| compound | symmetry | case | functional | remark | result | expt. |
|---|---|---|---|---|---|---|
| K2PbSiTe4 | C2/m | +0.75% biaxial strain in the (001) plane | MACE-MPA-0 (machine-learned potential) | - | energy relative to the unstrained cell 0.559 meV/atom; mean in-plane stress, positive in tension 0.341 GPa | - |
| WReS3Se | Cm | - | r2SCAN+rVV10 | - | density of states within about 0.4 eV of the Fermi level 0.380 states/eV per atom | - |
| rhombohedral BaTiO3 | R3m | -2.4% biaxial strain in the (0001) plane | PBE | - | theoretical band gap 2.34 eV | unstrained BaTiO3 (P4mm): band gap 3.25 eV |
| Au4Ga4S3Se5 | P3m1 | - | PBE+D3(BJ) | - | density 6.586 g/cm³; mean distance to the nearest neighbour 2.455 Å; lattice constant a 3.894 Å; lattice constant c 29.92 Å; mean distance from the Au site to its 4 nearest neighbours 2.492 Å | - |
| NbSi5C6 | P3m1 | - | r2SCAN+SOC | - | energy of formation -0.20 eV per atom | - |
| ordered MoS0.5Te1.5 | P-3m1 | - | rev-vdW-DF2 | - | energy of formation -0.40 eV per atom | - |
| Zn2GeP2I2 | C2 | - | PET-OMat-S+D3(BJ) (machine-learned potential) | - | shear modulus (Hill average) 17.63 GPa; Young's modulus (Hill average) 44.47 GPa; Poisson's ratio (Hill average) 0.261; longitudinal speed of sound in a polycrystal 3.399 km/s; transverse speed of sound in a polycrystal 1.934 km/s; elastic Debye temperature 215.7 K | - |
| NbWS4 | P-3m1 | -2.25% biaxial strain in the (0001) plane | GFN1-xTB (tight binding) | - | density of states within about 0.4 eV of the Fermi level 0.503 states/eV per atom | - |
| ordered GeS0.5Te0.5 | Cm | -1.2% uniaxial strain along [100] | HSE06 | - | theoretical band gap 0.95 eV | - |
| InGaN2 | P3m1 | - | PET-MAD-S 1.6 (machine-learned potential) | - | energy of formation -0.32 eV per atom | - |
| PbHfO2S | P4/mmm | at 3 GPa | PBE | without LO-TO splitting | top optical phonon 482 cm⁻¹ | - |
| Ba2ZrTiO6 | Fm-3m | +1.5% biaxial strain in the (001) plane | rigid-ion Morse (force field) | - | volume 13.9 Å³ per atom | - |
| MnS2 | Fd-3m | -0.75% uniaxial strain along [111] | PBEsol | - | net moment 0.94 μB per atom | - |
| PdNb2Te6 | - | sheet | LDA | - | density of states within about 0.2 eV of the Fermi level 0.302 states/eV per atom | - |
| HfMoCAs | P3m1 | - | LDA | - | density of states within about 0.2 eV of the Fermi level 0.457 states/eV per atom; mean Fermi velocity 3.395 10⁵ m/s | - |
| Li3AsO4 | Pmn21 | - | r2SCAN | - | theoretical band gap 4.83 eV | - |
| As2SeTe2 | R3m | - | PET-OMAD-S+D3(BJ) (machine-learned potential) | without LO-TO splitting | top optical phonon 204 cm⁻¹ | - |
| ordered AlP0.5As0.5 | P3m1 | - | PBEsol | - | volume 21.7 Å³ per atom | - |
| SnBi2Te4 | - | 2D sheet | HSE06@PBE | - | ionization potential 5.11 eV | - |
| cubic CdSe | F-43m | - | PBE | - | energy of formation -0.58 eV per atom | CdSe (P63mc): formation enthalpy -144.8 kJ/mol, or -0.7504 eV/atom |
| MnCoNi6 | Pmm2 | +2% uniaxial strain along [010] | PBEsol | - | density of states within about 0.2 eV of the Fermi level 1.195 states/eV per atom; spin polarisation near the Fermi level -56.35 %; largest spin moment on one atom 3.046 μB; energy relative to the unstrained cell 3.238 meV/atom; uniaxial stress, positive in tension 4.663 GPa | - |
| CdIn2Te4 | I-4 | on the lattice of CdGa2Te4 | LDA | without LO-TO splitting | top optical phonon 197 cm⁻¹ | unstrained CdIn2Te4 (I-42m): highest zone-centre phonon 169 cm⁻¹ (infrared reflectivity) |
| Ag2CO3 | P21/m | +4.5% biaxial strain in the (100) plane | r2SCAN | - | volume 13.1 Å³ per atom | unstrained Ag2CO3 (P21/m): volume 12.57 Å³/atom (diffraction) |
| BaMoS4 | I41/a | - | TPSS | - | mean electron mass 1.21 electron masses | - |
| SnSe | - | 2D sheet, on the lattice of GeSe | PBEsol | - | lowest optical phonon at the zone centre (negative if imaginary) 31.84 cm⁻¹ | - |
| NaLiNb2O6 | R3 | +3% biaxial strain in the (11-20) plane, other dimensions held | PBEsol | - | theoretical smallest direct gap 3.918 eV | - |
| FePtNi6 | P4/mmm | - | optB88-vdW | - | volume 11.6 Å³ per atom | - |
| InB3N4 | Imm2 | - | PET-OMat-S+D3(BJ) (machine-learned potential) | - | energy of formation -0.15 eV per atom | - |
| K2HgO2 | I4/mmm | - | PBE+SOC | - | theoretical smallest direct gap 1.994 eV | - |
| HfSSe | - | 2D sheet | r2SCAN | doubtful | electron affinity 4.93 eV | - |
| Sr2TiIrO6 | P4/mbm | - | PBE | - | energy relative to the I4/m order 11.40 meV/atom | - |
| W2TeO9 | P4/mmm | +2% biaxial strain in the (001) plane, other dimensions held | r2SCAN | - | energy relative to the unstrained cell 20.76 meV/atom; mean in-plane stress, positive in tension 11.97 GPa | - |